Simulation summary

crystal & space group & system & theory & remark & result & measured \\
\hline
Mg$_3$PSb & P3m1 & - & PET-MAD-S 1.6+D3(BJ) (machine-learned potential) & - & softest optical mode frequency at q = 0 (negative if unstable) 122.2 cm-1 & - \\
Al$_3$NiBa$_2$O$_8$ & P2$_1$ & - & PBE+U & - & cell volume per atom 15 Å³ per atom & - \\
InI & Cmcm & -1.6% uniaxial strain along [010] & r2SCAN meta-GGA & - & hole eff. mass (directional harmonic avg.) 0.264 m₀; strain energy 0.837 meV/atom; σ$_{uniaxial}$ (tensile > 0) -0.429 GPa & - \\
ordered Sc$_{0.4}$In$_{0.2}$Al$_{0.4}$N & Immm & - & DFT (PBEsol) & - & theoretical VBM–CBM gap 1.3 eV & - \\
γ-Nb$_4$N$_3$ & I4/mmm & +3% biaxial strain in the (001) plane, other dimensions held & DFT (PBEsol) & - & N(E) within ~0.2 eV of E$_F$ 0.436 states/eV per atom; strain energy 44.76 meV/atom; average in-plane stress (tensile positive) 19.34 GPa & - \\
WPtS2Se2 & C2/m & - & revTPSS & - & theoretical VBM–CBM gap 0.0 eV & - \\
ordered In$_{0.5}$Al$_{0.5}$N & Cm & - & DFT (PBE) & - & ρ 5.372 g/cm^3; ⟨d$_{NN}$⟩ 1.974 angstrom; lattice parameter along the a axis 12.23 angstrom; unit-cell parameter b 3.332 angstrom; cell parameter along the c axis 5.822 angstrom; conventional-cell β 117.7 ° & - \\
WHfO$_5$ & Pmn2$_1$ & -1.5% uniaxial strain along [100] & RPBE & - & electron effective mass m* 0.81 m₀ & - \\
ordered Cd$_{0.5}$Hg$_{0.5}$S$_{0.5}$Se$_{0.5}$ & R3m & -1% uniaxial strain along [0001] & r2SCAN meta-GGA & without LO-TO splitting & highest optical phonon frequency at Γ 259 cm-1 & - \\
rutile vanadium(IV) oxide & - & -1.2% biaxial strain in the (001) plane & rev-vdW-DF2 & - & magnetic moment 0.3 μ_B/atom & - \\
TaBiPb$_2$O$_6$ & Amm2 & +1.5% biaxial strain in the (100) plane & DFT (PBEsol) & - & cell volume per atom 17 Å³ per atom & - \\
In$_3$Co & P4$_2$/mnm & -1.5% biaxial strain in the (001) plane & PET-OMAD-S (machine-learned potential) & - & cell volume per atom 20 Å³ per atom & unstrained In3Co (P42/mnm): volume = 20.70 Å³/atom (diffraction) \\
GeSi3O8 & Immm & +4.5% shear strain between [010] and [100] & DFT (PBE) & - & theoretical lowest direct bandgap 3.841 eV & - \\
MnNiP2S6 & C2 & -1.2% biaxial strain in the (001) plane & rev-vdW-DF2 & - & maximum first-shell bond length around sulfur 2.041 angstrom; lattice strain Δd/d$_0$ of the (001) planes 0.519 % & - \\
HfSc$_2$SrO$_6$ & R32 & - & DFT (PBEsol) & - & ΔE$_f$ -3.3 eV per atom & - \\
ordered W$_{0.5}$Mo$_{0.5}$Pt & Pm & - & DFT (PBE) & doubtful: it includes the strain energy of another functional's geometry & ΔE$_f$ -0.2 eV per atom & - \\